Calculated properties

| formula | space group | case | theory | remark | calculated band-gap energy [eV] | experiment |
|---|---|---|---|---|---|---|
| triclinic Sn2Si3C4Ge | P1 | - | r2SCAN | - | 1.1 | - |
| rhombohedral InGaS3(11-20) | R3c | film thickness 12.7 Å | PBEsol | doubtful: the cells may differ in a second way, such as a distortion that only some of them made, so their differences needn't come from the stated change | 1.4 | bulk InGaS3 (P61): band gap = 2.73 eV (imaging spectroscopic ellipsometry) |
| 2H-SiC(10-10) | P63mc | slab thickness 5.3 Å, H-passivated | HSE06@PBE | - | 4.4 | bulk SiC (2H, P63mc): band gap = 3.2 eV |
| zinc-blende CdO(110) | - | film thickness 3.6 Å | PBE+D3 | - | 1.2 | bulk CdO (Fm-3m): optical gap = 2.1 eV (mostly optical gaps, may exceed electronic gap) |
| orthorhombic CsPbBr3 | Pnma | - | HSE06@PBE | - | 3.6 | - |
| monoclinic HfVSe4 | P21/c | - | HSE06 | - | 0.0 | - |
| orthorhombic In2GaAs2Sb | Imm2 | - | AM05 | - | 0.0 | - |
| monoclinic In2Ga3AlSb6 | Cm | - | vdW-DF | - | 0.0 | - |
| Pt2GeSi | Pmma | (100) surface, 7.5 Å film | revPBE | - | 0.0 | - |
| Pt3SSe2Te3 | P3m1 | sheet, 2 layers | LDA | - | 0.0 | - |
| rhombohedral YScO3 | R3 | - | HSEsol | - | 6.1 | YScO3 (phase not stated): band gap = 5.8 eV (film, co-sputtered on Ge) |
| Bi4SeS5 | Pm | - | HSE06@PBE | - | 0.9 | - |
| rhombohedral MgAl(10-10) | R-3m | film thickness 8.8 Å | r2SCAN | - | 0.0 | bulk MgAl (phase not stated): band gap = 0 eV (metallic, no gap) |
| trigonal Ti2NbAl3(10-10) | P-3m1 | film thickness 3.9 Å | PBE | - | 0.0 | - |
| monoclinic YScN2(010) | C2/m | film thickness 5.0 Å | HSEsol | doubtful: the step to a band edge, which was taken from another method's bands, may not hold here | 0.9 | - |
| orthorhombic BN | Fmm2 | free-standing 2D crystal, 4 layers thick | LDA | - | 3.5 | BN (hexagonal, trilayer, P63/mmc): band gap = 6.2 eV (few layers, doped, 3 layers, 4.7 K, scanning tunnelling spectroscopy) |
| InGa2As3 | Imm2 | (100) surface, 6.1 Å film | LDA | - | 0.2 | - |
| cubic Cu(111) | Fm-3m | film thickness 22.7 Å | PBEsol | - | 0.0 | bulk Cu (Fm-3m): band gap = 0 eV (a metal, no gap) |
| alpha-MoO3 | - | free-standing 2D crystal, 2 layers thick | PBE0@PBE | - | 3.9 | bulk MoO3 (Pnma): band gap = 2.9 eV (direct) |
| cubic C(001) | Ia-3 | slab thickness 8.9 Å, H-passivated | PBE0@PBE | - | 3.9 | bulk C (diamond, Fd-3m): band gap = 5.5 eV (298 K) |
| InGa2N3 | Cm | (010) surface, 15.0 Å film | HSE06@PBE | - | 1.7 | - |
| hexagonal CdTe(10-10) | - | film thickness 7.9 Å | HSE06@PBE | - | 2.1 | CdTe (P63mc): band gap = 1.47 eV (film, UV-Vis absorption) |
| galena (PbS) | - | - | LDA (VWN) | - | 0.4 | band gap = 0.4 eV (bulk) |
| orthorhombic SnSSe | Imma | - | r2SCAN | - | 0.7 | SnSSe (alloy, P-3m1): band gap = 1.59 eV (nanostructure, diffuse reflectance) |
| tetragonal CrSi2(110) | I4/mmm | film thickness 8.7 Å | PBE | doubtful | 0.0 | bulk CrSi2 (hexagonal): band gap = 0.35 eV (indirect, optical measurements) |
| monoclinic Ba2SrSi6(010) | C2/m | film thickness 8.0 Å | PBEsol | - | 0.0 | - |
| Mo2S3Se | Cm | sheet, 4 layers | HSE06@PBE | - | 0.8 | Mo2S3Se (alloy, P63/mmc): optical gap = 1.79 eV (1 layer, photoluminescence) |
| monoclinic SnPtS4 | P2/m | - | HSE06@PBE | - | 1.3 | - |
| monoclinic Sc5AlN6(100) | C2/m | film thickness 6.6 Å | r2SCAN | - | 0.9 | - |
| tetragonal Bi2O2Se(100) | I4/mmm | film thickness 5.8 Å | PW91 | - | 0.0 | - |
| monoclinic Na3HF2(001) | C2/m | film thickness 12.7 Å | HSE06@PBE | - | 4.7 | - |
| rhombohedral ZrTaCN(11-20) | R3m | film thickness 8.0 Å | MS2 | - | 0.0 | - |